DFT results

r²SCAN gives vacancy-ordered double perovskite Cs$_{2}$TiCl$_{6}$ an average ε$_{∞}$ of 3.006, a long-wavelength index of refraction (isotropic average) of 1.734 and a linear birefringence (e-ray index minus o-ray index) of 0.000.
PBEsol gives ScInC (scandium indium carbide) in R$\bar{3}$m a modulus of rigidity (Hill average) of 20.26 GPa, a VRH Young's modulus of 56.21 GPa, a C11 of 146.7 GPa, a C12 of 39.09 GPa, a C13 of 67.38 GPa and a C33 of 107.7 GPa.
PBEsol predicts that the Na-Al compound Na$_{5}$Al$_{2}$ in R$\bar{3}$m has a lowest optical phonon frequency at Γ (imaginary shown as negative) of 50.82 cm-1, a basal-plane ρ$_{e}$-ph at 300 K of 45.23 micro-ohm cm, a c-axis electron-phonon resistivity at 300 K of 34.47 micro-ohm cm, a λ$_{ep}$ of 0.490 and an electron mean free path (EMFP) at 300 K of 5.704 nm.
r2SCAN+rVV10 gives Ga$_{2}$GeSb$_{2}$Te$_{7}$ in P$\bar{3}$m1 (in the Sc$_{2}$GeSb$_{2}$Te$_{7}$ lattice) (remark: without LO-TO splitting) an ω$_{max}$(Γ) of 181 cm-1.
mBEEF predicts that Y$_{2}$SbSe in R$\bar{3}$m (in the Sc$_{2}$SbSe lattice) has a calculated E$_{g}$ of 0.0 eV.
r²SCAN gives MgCu$_{2}$HfTe$_{4}$ (magnesium copper hafnium telluride) in I$\bar{4}$2m a cell volume per atom of 30 Å^3/atom.
HSE12s gives the W-Ru-Ir compound WRuIr$_{2}$ in I$\bar{4}$m2 a calculated E$_{g}$ of 0.0 eV.
r²SCAN gives the Nb-Ru-Rh-Al compound NbRu$_{2}$RhAl$_{2}$ in P4mm a formation energy from the elements of -0.7 eV/atom.
MACE-MPA-0 (machine-learned potential) gives the Hf-Sn compound HfSn$_{2}$ in Cmcm (-2.25% (001) biaxial strain, out-of-plane dimension fixed) (remark: without LO-TO splitting) an ω$_{max}$(Γ) of 195 cm-1.
PBEsol gives ScCuOSe in P4/nmm a cell volume per atom of 14 Å^3/atom.
HSE06 gives the K-Sr-Mg-Bi compound K$_{2}$SrMgBi$_{2}$ in P$\bar{4}$m2 a cell volume per atom of 40 Å^3/atom.
HISS gives Cs$_{3}$La$_{3}$S$_{3}$Te$_{2}$Se in Cm (remark: without LO-TO splitting) an ω$_{max}$(Γ) of 215 cm-1.
rVV10 predicts that HfZrTiS6 in Cm (-2.4% uniaxial strain along [010]) has a lowest optical phonon frequency at Γ (imaginary shown as negative) of -93.21 cm-1.
HSE06 gives Hf2ZnCu in P4/mmm a density of states within about 0.2 eV of the Fermi energy of 0.804 states/eV per atom and a Fermi velocity averaged over the Fermi surface of 2.847 10⁵ m/s.
r²SCAN gives MgZnK$_{2}$F$_{6}$ (magnesium zinc potassium fluoride) in Fm$\bar{3}$m (remark: without LO-TO splitting) an ω$_{max}$(Γ) of 526 cm-1.
rMS-RPBEl gives the Ti-In compound TiIn$_{6}$ in Fm$\bar{3}$m a density of states within about 0.2 eV of the Fermi energy of 0.624 states/eV per atom.
HSE06 predicts that brownmillerite Sr$_{2}$In$_{2}$O$_{5}$ in Ima2 (+1% uniaxial deformation along [001]) has a calculated smallest direct gap of 2.339 eV.
PBEsol gives the Hf-Ti-Nb-In compound HfTiNbIn in P4mm a Debye temperature Θ$_{D}$ from the average sound velocity of 285.2 K.
M05 predicts that YCuTe$_{2}$ (yttrium copper telluride) in P2/m has a calculated E$_{g}$ of 1.5 eV. In experiments on YCuTe2 (low-temperature trigonal, P-3m1), the band gap is 0.6 eV (ceramic).
PBEsol gives MgBe$_{2}$Te$_{3}$ (magnesium beryllium telluride) in Cc (remark: without LO-TO splitting) an ω$_{max}$(Γ) of 468 cm-1.
MACE-MPA-0 (machine-learned potential) gives GaSbO$_{3}$ in R3m (remark: doubtful: the cell is unstable against strain in DFT) a C11 of 185.5 GPa, a C12 of 93.37 GPa, a C13 of 11.10 GPa, a C33 of 131.0 GPa and a C44 of 2.22 GPa.
PBEsol gives Rb$_{2}$NaZnF$_{6}$ (rubidium sodium zinc fluoride) in Fm$\bar{3}$m a volumetric mass density of 4.134 g/cm3, a mean nearest-neighbour distance of 2.189 angstrom, a unit-cell parameter a of 8.433 angstrom and a mean distance d$_{avg}$ of the 12 nearest atoms from the Rb site of 2.986 angstrom.
HSE06 gives the Zr-Pd-Al compound Zr$_{2}$PdAl$_{3}$ in R$\bar{3}$m (-1.5% uniaxial deformation along [1$\bar{1}$00]) a density of states within about 0.2 eV of the Fermi energy of 0.603 states/eV per atom, a strain-induced change in total energy of 2.912 meV/atom and an applied uniaxial stress (σ > 0 for tension) of -3.451 GPa.
SG4 gives TiRhAu in C2/c a formation energy from the elements of -0.5 eV/atom.